Computed values

Calculations on MnCo5 (space group P-62m) with r2SCAN (remark: doubtful; without LO-TO splitting) yield a highest phonon wavenumber at q = 0 (without LO–TO splitting) of 286 cm^-1.
Calculations on KRb2InCl6 (space group R-3) with PBEsol (remark: without LO-TO splitting) yield a highest phonon wavenumber at q = 0 (without LO–TO splitting) of 271 cm^-1.
With HSE06, we obtain for AgPbF6 (space group P-1) (remark: without LO-TO splitting) a highest phonon wavenumber at q = 0 (without LO–TO splitting) of 544 cm^-1.
Calculations on Na2Cd2F4BrCl (space group I4mm) with SevenNet-0 (machine-learned potential) (remark: without LO-TO splitting) yield a highest phonon wavenumber at q = 0 (without LO–TO splitting) of 394 cm^-1.
With r²SCAN+D3(BJ), we obtain for hafnium trisulfide (space group P2_1/m) (uniaxial strain ε = +4.5% along [010]) (remark: without LO-TO splitting) a highest phonon wavenumber at q = 0 (without LO–TO splitting) of 535 cm^-1. Experimentally, unstrained HfS3 (ZrSe3 type, P21/m) has a highest zone-centre phonon of 525 cm⁻¹ (Bu mode, S-S pair stretch, infrared transmission).
Calculations on CaCu4In (space group F-43m) (uniaxial strain ε = +1.5% along [001]) with r2SCAN (remark: without LO-TO splitting) yield a highest phonon wavenumber at q = 0 (without LO–TO splitting) of 246 cm^-1.
With HSE12s, we obtain for Heusler Co2MnGa (space group Fm-3m) (remark: doubtful; without LO-TO splitting) a highest phonon wavenumber at q = 0 (without LO–TO splitting) of 239 cm^-1. When Co2MnGa (Fm-3m) is measured, the highest zone-centre phonon is 260 cm⁻¹ (film, room-temperature infrared reflectance and transmittance).
Calculations on Ag2ZnSiO4 (space group I-42m) with SevenNet-0 (machine-learned potential) (remark: without LO-TO splitting) yield a highest phonon wavenumber at q = 0 (without LO–TO splitting) of 810 cm^-1.
Calculations on KLaSe2 (space group R-3m) (in the KSmSe2 lattice) with PBEsol (remark: without LO-TO splitting) yield a highest phonon wavenumber at q = 0 (without LO–TO splitting) of 180 cm^-1.
Calculations on KNaCdSe2 (space group I-4m2) with r²SCAN+D3(BJ) (remark: without LO-TO splitting) yield a highest phonon wavenumber at q = 0 (without LO–TO splitting) of 254 cm^-1.
Calculations on BaIr3B2 (space group P6/mmm) with SG4 (remark: without LO-TO splitting) yield a highest phonon wavenumber at q = 0 (without LO–TO splitting) of 640 cm^-1.
Calculations on Na2Li2HfO4 (space group C2/m) with PET-OMat-S (machine-learned potential) (remark: without LO-TO splitting) yield a highest phonon wavenumber at q = 0 (without LO–TO splitting) of 620 cm^-1.